Simulation summary

According to AM05, CoNi$_2$Ga$_3$ (P4/mmm, No. 123) (at 8 GPa) has a volume of 11.2 Å³ per atom.
At the mBEEF level, Sr$_2$GaSbO$_6$ (I4/m, No. 87) shows a volume of 12.4 Å³ per atom.
At the HSE06 hybrid DFT level, Ta2NbSi2C5 (P3m1) shows a volume of 12.5 Å³ per atom.
According to r2SCAN meta-GGA, Al$_5$P$_2$AsSb$_2$ (R3m, No. 160) has a volume of 24.4 Å³ per atom.
At the DFT (PBEsol) level, NaAlSbH (P63mc) shows a volume of 21.9 Å³ per atom.
At the DFT (PBEsol) level, Rb$_2$Sn$_2$SbBi (Cm, No. 8) shows a volume of 38.8 Å³ per atom.
At the r2SCAN+SOC level, LaYPd$_2$ (Fm$\bar{3}$m, No. 225) shows a volume of 23.1 Å³ per atom.
At the SevenNet-0 (machine-learned potential) level, Hf$_2$GeAs$_3$ (P$\bar{4}$m2, No. 115) shows a volume of 19.0 Å³ per atom.
At the HISS level, AgIn$_2$ (Fm$\bar{3}$m, No. 225) shows a volume of 24.3 Å³ per atom. When AgIn2 (I4/mcm) is measured, the volume is 22.17 Å³/atom (diffraction).
At the OFR2 level, Ir$_2$CuAl (Fm$\bar{3}$m, No. 225) shows a volume of 13.1 Å³ per atom.
At the r2SCAN+SOC level, In$_3$SbTe$_2$ (Immm, No. 71) shows a volume of 29.4 Å³ per atom.
At the r2SCAN meta-GGA level, KLiTe (Pnma, No. 62) shows a volume of 29.1 Å³ per atom. When KLiTe (P4/nmm) is measured, the volume is 30.12 Å³/atom (diffraction).
According to r2SCAN meta-GGA, La2Pd2O5 (P42/m) has a volume of 14.1 Å³ per atom. Experiment gives it a volume of 14.05 Å³/atom (diffraction).
At the PBEsol+U level, ordered Mg$_{0.5}$Zn$_{0.5}$O (I4$_1$/amd, No. 141) shows a volume of 9.0 Å³ per atom.
At the r2SCAN meta-GGA level, Na$_2$Li$_2$CaP$_2$ (R$\bar{3}$m, No. 166) (-0.8% uniaxial strain along [1-100]) shows a volume of 19.4 Å³ per atom.
According to DFT (PBEsol), AlHfTaO$_6$ (P4$_2$nm, No. 102) has a volume of 11.0 Å³ per atom.
At the MACE-MPA-0 (machine-learned potential) level, Mo$_2$AlRh (I4/mmm, No. 139) shows a volume of 14.7 Å³ per atom.
According to DFT (PBEsol), Y$_2$Au$_3$Si (R$\bar{3}$m, No. 166) has a volume of 19.4 Å³ per atom.
According to r2SCAN+SOC, MgIr$_2$ (Fd$\bar{3}$m, No. 227) has a volume of 16.4 Å³ per atom. In the lab, MgIr2 (P63/mmc) shows a volume of 16.17 Å³/atom (diffraction).
According to optPBE-vdW, AgAlSn (F$\bar{4}$3m, No. 216) has a volume of 23.0 Å³ per atom.
According to HSEsol+SOC, BaCaCu (P4/nmm, No. 129) has a volume of 33.3 Å³ per atom.
At the DFT (PBEsol) level, CoNiGeSi (Pmc2$_1$, No. 26) shows a volume of 12.3 Å³ per atom.
According to r2SCAN meta-GGA, LaCu$_2$Ga$_2$ (I4/mmm, No. 139) has a volume of 18.4 Å³ per atom.
At the r2SCAN meta-GGA level, RbNaMgO2 (C2/c) (+3% biaxial strain in the (001) plane) shows a volume of 16.5 Å³ per atom.
According to DFT (PBEsol), NaLa$_2$TaS$_5$O (P1, No. 1) has a volume of 21.7 Å³ per atom.
At the r2SCAN meta-GGA level, BaCuSnGe2 (I4mm) shows a volume of 23.2 Å³ per atom.
At the DFT (PBEsol) level, AgGaSe$_2$ (R$\bar{3}$m, No. 166) shows a volume of 23.4 Å³ per atom. In experiments on AgGaSe2 (I-42d), the volume is 24.42 Å³/atom (diffraction).
According to DFT-LDA, Cu2Al2S3Te (C2) (+0.75% biaxial strain in the (100) plane) has a volume of 19.7 Å³ per atom.
According to DFT (PBEsol), Mg$_5$ZnO$_6$ (P$\bar{4}$m2, No. 115) has a volume of 14.5 Å³ per atom.
According to r2SCAN meta-GGA, SbAlF$_6$ (R$\bar{3}$, No. 148) has a volume of 13.5 Å³ per atom.
At the r2SCAN meta-GGA level, Al$_3$GaS$_3$Se$_3$ (R3, No. 146) shows a volume of 19.1 Å³ per atom.
At the r2SCAN+SOC level, CaCu$_4$As$_2$ (R$\bar{3}$m, No. 166) shows a volume of 15.9 Å³ per atom.